With PW91, we obtain for a substitutional Hf impurity at the Nb site in double perovskite NbScBa2O6 (substituted fraction x = 1/4) (remark: doubtful) a net spin moment of the cell of 0.307 μB and a largest spin moment on one atom of 0.017 μB. Calculations on WC-type NbN (at a (0001) biaxial strain of -0.8%) with vdW-DF-C09 yield a density of states within about 0.4 eV of the Fermi level of 0.124 states/eV per atom. With PBE0@PBE, we obtain for a two-dimensional structure of ordered W0.5Mo0.5S2 (Pmmn) (1L) a calculated smallest direct gap of 2.981 eV. Experiment gives bulk W0.5Mo0.5S2 (alloy, P63/mmc) a smallest direct gap of 1.92 eV (80 K, reflectance). Calculations on InYH6O6 (P-6) with PBEsol yield an energy of formation of -1.62 eV per atom. With HSE06@PBE, we obtain for ordered WS1.5Se0.5 (P3m1) a calculated widest gap near the Fermi level of 1.151 eV and a calculated gap between filled and empty levels of 1.151 eV. Calculations on the (10-10) facet of Hf3Sb2S3 (P-62m) (slab thickness = 6.2 Å) with PBEsol yield a surface energy of 1.45 J/m². Calculations on VSSe (P63mc) with PBE+D3(BJ) yield a lattice constant a of 3.207 Å, a lattice constant c of 11.83 Å, a density of 5.105 g/cm³, a mean distance to the nearest neighbour of 2.377 Å and a mean spacing of the layers of 5.914 Å. Calculations on a neutral In-site vacancy (site 1 of 3) in ordered In0.5Al0.5N (Cm) (36-atom supercell, elemental reference states) with PBEsol yield a defect formation energy of 6.10 eV. With PBEsol, we obtain for WC-type TaC (P-6m2) a density of states within about 0.2 eV of the Fermi level of 0.843 states/eV per atom and a mean Fermi velocity of 3.630 10⁵ m/s. With LDA, we obtain for the (110) facet of NaCl-type AgI (slab thickness = 6.3 Å) a calculated band gap of 0.26 eV. When bulk AgI (phase not stated) is measured, the band gap is 2.8 eV (direct). With PBEsol, we obtain for hcp Ni (P63/mmc) a density of states within about 0.2 eV of the Fermi level of 2.039 states/eV per atom, a mean Fermi velocity of 2.131 10⁵ m/s, a spin polarisation near the Fermi level of -83.75 % and a largest spin moment on one atom of 0.708 μB. Measurements on Ni (Fm-3m) find an ordered moment of 0.6 μB (for Ni, reduced to saturation at 0 K). Calculations on AuPt (P4/mmm) with PBEsol yield a volume of 16.1 Å³ per atom.